Crystal; Symmetry; Case; Theory; Computed smallest direct gap [eV]; experimental value
Zr2HfPb3O9; P3m1, No. 156; -; LAK; 3.652; -
Ge3Si13; Cm; +1.6% biaxial strain in the (001) plane; PBEsol; 0.733; -
ZnSiN2; R3m, No. 160; -; GW (G0W0 from PBE); 1.814; -
ZnAgLuP2; P3m1, No. 156; -; HSE06@PBE; 1.573; -
PbS; Fm-3m; on the lattice of PbSe; PBE; 0.765; unstrained PbS (rocksalt, Fm-3m): smallest direct gap 0.41 eV (300 K)
SnSi2; Imm2; -; r²SCAN; 0.873; -
ZrSiO4; P-3m1, No. 164; -; RPBE; 4.009; -
WMoO4; P-6m2; -3% biaxial strain in the (0001) plane; HSE06@PBE; 2.278; -
Zn2STe; P-4m2, No. 115; -3% (001) biaxial strain, out-of-plane dimension fixed; GLLB-SC; 1.779; -
SnGe2Si3N8; Pm, No. 6; (001) biaxial strain, ε = -1.2%; HSE06@PBE; 3.988; -
SnPb4Se5; I4/mmm, No. 139; (001) biaxial strain, ε = -2%; HSE06; 0.269; -
HfSiO4; F-43m, No. 216; (111) biaxial strain, ε = -1%; HSE06@PBE; 6.357; -
TiSi3O8; Fmm2, No. 42; -; PBE; 4.354; -
Sc3BN4; Pm; at 3 GPa; HSE06; 2.032; -
Hf2GeO6; I4/mmm; -; LAK; 1.238; -
InGa3P3As; Cm; -3% biaxial strain in the (001) plane; HSE06@PBE; 1.673; -
SnHf2O6; P-3m1, No. 164; -; PBEsol; 3.071; -
ZnCd5SSe5; Cm, No. 8; uniaxial strain ∥ [010]: +2.4%, transverse dimensions constant; r²SCAN; 1.081; -
ZnSnO2; P4mm; -; GLLB-SC; 3.132; -
ZnPtO2; P4/nmm, No. 129; -; HSE06@PBE; 2.147; -
h-BN; P63/mmc; +2.4% uniaxial strain along [1-100]; GFN1-xTB (tight binding); 3.271; BN (hexagonal (h-BN), P63/mmc): smallest direct gap 6.45 eV (film, doped, 300 K, photocurrent excitation spectroscopy)
Sn2Ge2S7Se; P3m1; -; TASK; 1.078; -
tetragonal perovskite TiPbO3; -; -; GW (G0W0 from PBE); 4.002; -
Sn2CO6; C222, No. 21; 3 GPa; HSE06@PBE; 3.477; -